Computed values

1. Mg2 Pd2 Sc1 [C2/m], +1.6% uniaxial deformation along [001]: WC average DOS within approximately ±0.2 eV of the Fermi level 0.496 states/eV per atom, E_strained − E_unstrained -0.465 meV per atom, σ (uniaxial, tension positive) -0.500 GPa
2. Sr2AgSb [R-3m]: GGA-PBEsol (remark: without LO-TO splitting) highest optical phonon frequency at Γ 119 1/cm
3. ordered K0.5Na0.5CuTe0.75Se0.25 [Cm]: HSE mass per unit volume 4.537 g/cm³, mean distance to the closest neighbouring atom 2.780 Å, a-axis length 19.94 Å, b-axis lattice constant 4.388 Å, c 7.600 Å, conventional unit-cell parameter β 112.3 degrees
4. SiGe [P-6m2], +1% biaxial strain in the (0001) plane: HSE calculated lowest direct band-gap energy E_dir 0.980 eV, E_strained − E_unstrained 2.710 meV per atom, ⟨σ∥⟩ (tension positive) 2.120 GPa
5. BaRh2Zn [R-3m]: GGA-PBEsol bulk modulus 80 GPa
6. Al3 Ga1 Sb2 Sn1 Te1 [Cm]: r²SCAN average distance between Ga and its 4 nearest neighbours 2.690 Å, average distance between Al and its 4 nearest neighbours 2.685 Å
7. D1a WNi4: r2SCAN+rVV10 V/N 11.3 Å3/atom [experimental value: volume = 11.67 Å³/atom (diffraction)]
8. Se2 Ti3 [I4/mmm]: HSE (remark: doubtful: it includes the strain energy of another functional's geometry) E_form -1.04 eV per atom